* CsBaAu3Sb2 in R-3m: r2SCAN+rVV10 cell volume per atom 32.9 Å³/atom
* ThPS in P4/nmm: r²SCAN magnetic moment per atom 0.00 Bohr magnetons per atom
* BeSiO3 in Aem2: HSE06, of the electrons alone, at long wavelengths refractive index (RI) 1.577, birefringence 0.019
* CsCl-type calcium telluride: r2SCAN+rVV10 heat of formation -1.58 eV per atom [observed: CaTe (B1, Fm-3m): formation enthalpy -263.6 kJ/mol, or -1.366 eV/atom (298.15 K)]
* Li2Mn3O2F4 in C2: r2SCAN+U heat of formation -2.60 eV per atom
* MoTeS in F-43m: a Pourbaix diagram (r2SCAN+D4, with tabulated energies of ions and oxides) atomic fraction lost to dissolution or gas evolution at pH 0 and 0 V (excluding O and H) 67 %, volume of oxygen-bearing solid decomposition products relative to the original volume at 0 V and pH 0 0.0
* Fe3CoSi2 in P-3m1: r²SCAN maximum on-site magnetic moment 2.81 μ_B, magnetic polarization J 0.93 T, magnitude of the spin polarisation P at the Fermi energy 63 %, lowest energy among non-FM spin configurations, referenced to FM 19 meV per magnetic atom
* Cu2Sb-type manganese aluminum germanide in P4/nmm: PBE crystal density 5.73 g/cm^3, E_hull (compound itself excluded from the hull) -20 meV/atom, cohesive energy E_c 3.88 eV per atom, total density of states (TDOS) at E_F 0.50 per eV per atom [observed: density 5.65 g/cm³ (tetragonal)]